Calculated properties

Q: What does GGA-PBE give for a neutral Se interstitial in TeSe5 in P1 (30-atom cell)?
A: The greatest distance moved by any host atom is 2.029 Å.

Q: What does PW91 give for the (001) surface plane of rock-salt HfN in Fm-3m, #225 (9.1 Å thick)?
A: The near-Fermi-level density of states (DOS, window half-width ≈ 0.2 eV) is 0.445 states/eV per atom.

Q: What does PBEsol+D3(BJ) give for the (110) surface plane of MgTe in Fm-3m, #225 (16.7 Å thick)?
A: The electron affinity χ is 4.33 eV.

Q: What does revPBE give for a sheet of InSb3S3Te3 (remark: doubtful)?
A: The ionization potential (IP) is 5.40 eV.

Q: What does HSE06@PBE give for a two-dimensional structure of InTe in P-6m2, #187 (1-layer slab)?
A: The computed minimum direct energy gap is 2.227 eV.
Experimentally, InTe (P63/mmc) has a band gap of 1.8 eV (film, 2 layers, scanning tunnelling spectroscopy).

Task: estimate the LDA result for the (010) surface of Ge5Si in Imm2 (6.1 Å film, hydrogen-capped).
Answer: ionization potential (IP) 4.66 eV

Task: estimate the PET-OMat-S (machine-learned potential) result for a Zn-for-In substitution (ZnIn) (site 1 of 2) in ordered Ga0.5In0.5As in P3m1, #156 (1 of 8 replaced).
Answer: ΔE_sub 0.13 eV

Q: What does GGA-PBEsol give for a neutral C interstitial in ZrCr2N3 in Fmmm (24-atom cell, from the pure elements)?
A: The formation enthalpy is 2.70 eV.